Calculated properties

With DFT-LDA, we obtain for a sheet of WMo2SnTe8 a calculated E_gap of 0.00 eV.

Calculations on Fe2PtNi5 in Cmmm with MACE-MPA-0 (machine-learned potential) yield an atomic volume of 11.9 Å³/atom.

With PET-MAD-S 1.6+D3(BJ) (machine-learned potential), we obtain for HfSn3S7Se in P3m1 a Hill shear modulus of 21.13 GPa, a VRH-averaged elastic modulus E of 53.17 GPa, a second-order elastic constant C11 of 128.5 GPa, a second-order elastic constant C12 of 39.86 GPa, a second-order elastic constant C13 of 11.16 GPa and a second-order elastic constant C33 of 31.88 GPa.

Calculations on GaAlNP in Pmc21 with SevenNet-l3i5 (machine-learned potential) yield a Hill shear modulus of 34.45 GPa and a VRH-averaged elastic modulus E of 89.72 GPa.

With GGA-PBEsol, we obtain for Nb7CrN8 in P-3m1 a formation energy of -1.13 eV per atom.

Calculations on Mo2SeTe3 in P3m1 (-0.75% biaxial strain in the (0001) plane) with PBE+D3(BJ) yield an atomic volume of 22.7 Å³/atom.

Calculations on Ti3VSi2Ge2 in Pmmm (P = 8 GPa) with r²SCAN yield a density of electronic states g(E) within roughly 0.2 eV on either side of the Fermi level of 0.558 states/eV per atom.

Calculations on La2RuAlO6 in P4/mmm with GGA-PBEsol yield an atomic volume of 11.4 Å³/atom.

With DFT-LDA, we obtain for BeCd4Zn3Te8 in Pm (+2% biaxial strain in the (100) plane) a unit-cell edge length a of 7.398 Å, a unit cell dimension b of 4.405 Å, a length of lattice vector c of 14.58 Å, a ρ_calc of 5.857 g cm⁻³, a mean nearest-neighbour (NN) spacing of 2.617 Å and a shortest center-to-vertex distance in the Zn coordination polyhedron of 2.582 Å.

With GGA-PBEsol, we obtain for As3N5 in Imm2 an electron effective mass of 0.23 m0.

With PET-OMat-S (machine-learned potential), we obtain for fergusonite YTaO4 in C2/c (remark: without LO-TO splitting) a top zone-centre optical mode of 794 cm-1. In experiments on it, the highest zone-centre phonon is 825 cm⁻¹ (powder, Raman at room temperature).

With GGA-PBE, we obtain for MgCd2ZnO4 in Pm a calculated E_gap of 0.54 eV.

With GGA-PBEsol, we obtain for BCT-ZnO (remark: without LO-TO splitting) a top zone-centre optical mode of 572 cm-1. Experiment gives ZnO (P63mc) a highest zone-centre phonon of 552 cm⁻¹ (the silent B1 mode, at 10 K, by inelastic neutron scattering, on a single crystal).

With GGA-PBE, we obtain for wurtzite ZnS (wurtzite-type initial configuration) a formation energy of -0.80 eV per atom. In experiments on ZnS (phase not stated), the formation enthalpy is -205.98 kJ/mol, or -1.0674 eV/atom (298.15 K).

Calculations on TiBiFe2O6 in R3 (P = 3 GPa) with GGA-PBE yield a unit-cell edge length a of 5.310 Å, a length of lattice vector c of 14.19 Å, a ρ_calc of 6.677 g cm⁻³, a mean nearest-neighbour (NN) spacing of 1.993 Å, a shortest center-to-vertex distance in the Fe coordination polyhedron of 1.964 Å and a largest Fe–ligand distance in the first coordination shell of 2.190 Å.

Calculations on CTi3O8 in P3m1 with RPBE yield an orientationally averaged effective hole mass (harmonic average) of 1.814 m0.